Calculated properties

Experimentally, NiSi (Pmmn) has a = 3.021 Å (synchrotron powder XRD, on the paper's own axes). Experimentally, NiSi (Pnma) has a density of 5.93 g/cm³. Within GGA-PBEsol, NiSi [Pmmn] is found to have an a of 2.964 Å, a b-axis length of 3.264 Å, a lattice parameter c of 4.673 Å, a ρ of 6.376 g/cm3, a ⟨d$_{NN}$⟩ of 2.333 Å and an average distance from Ni to its 10 nearest neighbors of 2.474 Å.
Experiment gives Ti2Rh (I4/mmm) a = 3.078, c = 9.882 Å (MoSi2 type). Experiment gives Ti2Rh (phase not stated) a density of 6.76 g/cm³. Ti2Rh [I4/mmm] was studied in r²SCAN, where its a equals 3.052 Å, its lattice parameter c equals 9.817 Å, its ρ equals 7.214 g/cm3, its ⟨d$_{NN}$⟩ equals 2.678 Å and its average distance from Rh to its 8 nearest neighbors equals 2.678 Å.
VZnCd$_{2}$ [P4/mmm, no. 123] was studied in GGA-PBEsol, where its a equals 4.026 Å, its lattice parameter c equals 4.070 Å, its ρ equals 8.587 g/cm3, its ⟨d$_{NN}$⟩ equals 2.847 Å and its average distance from V to its 12 nearest neighbors equals 2.857 Å.
Within r²SCAN+D3(BJ), a sheet of In2SeS (two layers, parallel, S over Se) is found to have an a of 3.936 Å, a ⟨d$_{NN}$⟩ of 2.583 Å, a vertical height h between the lowest and highest atoms of 14.29 Å and a centre-to-centre interlayer spacing of 9.050 Å.
When TaS2 (R-3m) is measured, a = 3.34, c = 35.94 Å (delta). When TaS2 (phase not stated) is measured, the density is 6.9 g/cm³. TaS$_{2}$ [R-3m, no. 166] was studied in r²SCAN+D3(BJ), where its a equals 3.364 Å, its lattice parameter c equals 35.91 Å, its ρ equals 6.938 g/cm3, its ⟨d$_{NN}$⟩ equals 2.465 Å and its average distance from S to its 3 nearest neighbors equals 2.465 Å.
Hf$_{3}$Te$_{2}$Se [R32, no. 155] was studied in r²SCAN, where its a equals 6.363 Å, its lattice parameter c equals 11.30 Å, its ρ equals 10.93 g/cm3, its ⟨d$_{NN}$⟩ equals 2.818 Å and its average distance from Hf to its 6 nearest neighbors equals 2.839 Å.
Within r²SCAN, Y3ZrRh4 [P4/mmm] is found to have an a of 3.350 Å, a lattice parameter c of 13.86 Å, a ρ of 8.218 g/cm3, a ⟨d$_{NN}$⟩ of 2.888 Å and an average distance from Rh to its 8 nearest neighbors of 2.936 Å.
Zr$_{4}$CuZnGa$_{2}$ [R-3m, no. 166] was studied in r²SCAN, where its a equals 4.694 Å, its lattice parameter c equals 23.02 Å, its ρ equals 7.184 g/cm3, its ⟨d$_{NN}$⟩ equals 2.854 Å and its average distance from Zr to its 8 nearest neighbors equals 2.875 Å.
Within r²SCAN, Ti2TaVN2 [P4mm] is found to have an a of 3.096 Å, a lattice parameter c of 7.473 Å, a ρ of 8.245 g/cm3, a ⟨d$_{NN}$⟩ of 2.012 Å and an average distance from Ti to its 5 nearest neighbors of 2.159 Å.
Au$_{2}$In$_{2}$Sb [P-3m1, no. 164] was studied in r²SCAN, where its a equals 4.463 Å, its lattice parameter c equals 6.995 Å, its ρ equals 10.26 g/cm3, its ⟨d$_{NN}$⟩ equals 2.813 Å and its average distance from Sb to its 6 nearest neighbors equals 2.979 Å.
In experiments on TiPdSi (Pnma), a = 6.324, b = 3.779, c = 7.394 Å (quoted from experiment, on the paper's own axes). TiPdSi [Pnma, no. 62] was studied in r²SCAN, where its a equals 6.338 Å, its b-axis length equals 3.766 Å, its lattice parameter c equals 7.389 Å, its ρ equals 6.869 g/cm3, its ⟨d$_{NN}$⟩ equals 2.482 Å and its average distance from Si to its 9 nearest neighbors equals 2.576 Å.
Hf$_{2}$Ni$_{3}$CuGa$_{2}$ [P3m1, no. 156] was studied in r²SCAN, where its a equals 4.070 Å, its lattice parameter c equals 7.957 Å, its ρ equals 10.71 g/cm3, its ⟨d$_{NN}$⟩ equals 2.489 Å and its average distance from Hf to its 14 nearest neighbors equals 2.854 Å.
BaLa2O2 [I4/mmm] was studied in r²SCAN, where its a equals 4.185 Å, its lattice parameter c equals 19.83 Å, its ρ equals 4.276 g/cm3, its ⟨d$_{NN}$⟩ equals 2.744 Å and its average distance from La to its 4 nearest neighbors equals 2.384 Å.
A two-dimensional crystal of Sb$_{2}$SSe$_{2}$ (2L, parallel orientation, Se eclipsing Se) was studied in HSE06+D3, where its a equals 3.952 Å, its ⟨d$_{NN}$⟩ equals 2.786 Å, its vertical height h between the lowest and highest atoms equals 16.96 Å and its centre-to-centre interlayer spacing equals 10.33 Å.
PtPdCo$_{3}$ [Imm2, no. 44] was studied in GGA-PBEsol, where its a equals 2.628 Å, its b-axis length equals 3.527 Å, its lattice parameter c equals 13.37 Å, its ρ equals 12.82 g/cm3, its ⟨d$_{NN}$⟩ equals 2.442 Å and its average distance from Co to its 11 nearest neighbors equals 2.528 Å.
Within GGA-PBEsol, MgCoNiIn [F-43m, no. 216] is found to have an a of 6.069 Å, a ρ of 7.629 g/cm3, a ⟨d$_{NN}$⟩ of 2.628 Å and an average distance from Mg to its 8 nearest neighbors of 2.628 Å.